Computed values

bcc Ta, at 20 GPa; GGA-PBE; density of states within about 0.2 eV of the Fermi level 1.232 states/eV per atom; mean Fermi velocity 6.535 10⁵ m/s; Drude plasma energy (mean over directions) 9.605 eV; resistivity times mean free path, ρλ (mean over directions) 3.942 10⁻¹⁶ Ω m²; vs experiment: Ta (Im-3m) at ambient pressure: plasma energy 7.2 eV (295 K, Drude fit)
Ni2Pt3Co (C2/m); GGA-PBEsol; density of states within about 0.2 eV of the Fermi level 1.243 states/eV per atom; spin polarisation near the Fermi level -63.08 %; largest spin moment on one atom 1.922 μB
CuInOTe (Pmm2), at 1 GPa; RPBE+D3; density of states within about 0.2 eV of the Fermi level 0.306 states/eV per atom; mean Fermi velocity 4.005 10⁵ m/s
B2 CuSc (Pm-3m); GGA-PBE; density of states within about 0.2 eV of the Fermi level 0.700 states/eV per atom; mean Fermi velocity 4.811 10⁵ m/s; shear modulus (Hill average) 40.29 GPa; Young's modulus (Hill average) 105.0 GPa; elastic constant C11 129.5 GPa; elastic constant C12 68.63 GPa
SnVS2Se2 (P3m1); r2SCAN+rVV10; density of states within about 0.2 eV of the Fermi level 0.331 states/eV per atom; spin polarisation near the Fermi level 75.29 %; largest spin moment on one atom 1.383 μB
HfBaH6 (R-3m); AM05; density of states within about 0.2 eV of the Fermi level 0.084 states/eV per atom
CdI2-type PdTe2; r²SCAN; density of states within about 0.2 eV of the Fermi level 0.459 states/eV per atom; mean Fermi velocity 7.022 10⁵ m/s
AlWTi (Fmm2), -2.4% strain applied along the [010] axis; GGA-PBEsol; density of states within about 0.2 eV of the Fermi level 0.829 states/eV per atom; energy relative to the unstrained cell 7.458 meV/atom; uniaxial stress, positive in tension -6.104 GPa